Computed values

C15 GdRh2; DFT-PBEsol; lattice constant a: 7.460 Å; vs measured: a = 7.525 Å (MgCu2 type)
full-Heusler Ni2TiSn; optB88-vdW; lattice constant a: 6.112 Å; vs measured: a = 6.09 Å
hexagonal perovskite Ba5Nb4O15; r²SCAN+D4; lattice constant a: 5.799 Å; lattice constant c: 11.787 Å; vs measured: a = 5.795, c = 11.788 Å (298 K, diffraction)
zinc-blende HgSe (F-43m); r²SCAN+D4; lattice constant a: 6.159 Å; vs measured: a = 6.085 Å (zincblende, 293 K)
Ba3Ta2Se9 (P21/c, monoclinic); DFT-r2SCAN; lattice constant a: 7.433 Å; lattice constant b: 12.557 Å; lattice constant c: 17.756 Å; cell angle β: 97.15 degrees; vs measured: a = 7.358, b = 12.374, c = 17.593 Å (monoclinic Ba3TM2Se9 type, 273 K, single-crystal XRD, on the paper's own axes)
filled skutterudite LaOs4Sb12; B3LYP; lattice constant a: 9.480 Å; vs measured: a = 9.303 Å (filled skutterudite)
wadeite-type potassium tetrasilicate; DFT-PBEsol; lattice constant a: 6.615 Å; lattice constant c: 9.574 Å; vs measured: a = 6.612, c = 9.51 Å (diffraction)
K3Mo10O30 (C2/m); PBE+U; lattice constant a: 19.201 Å; lattice constant b: 7.605 Å; lattice constant c: 10.322 Å; cell angle β: 120.42 degrees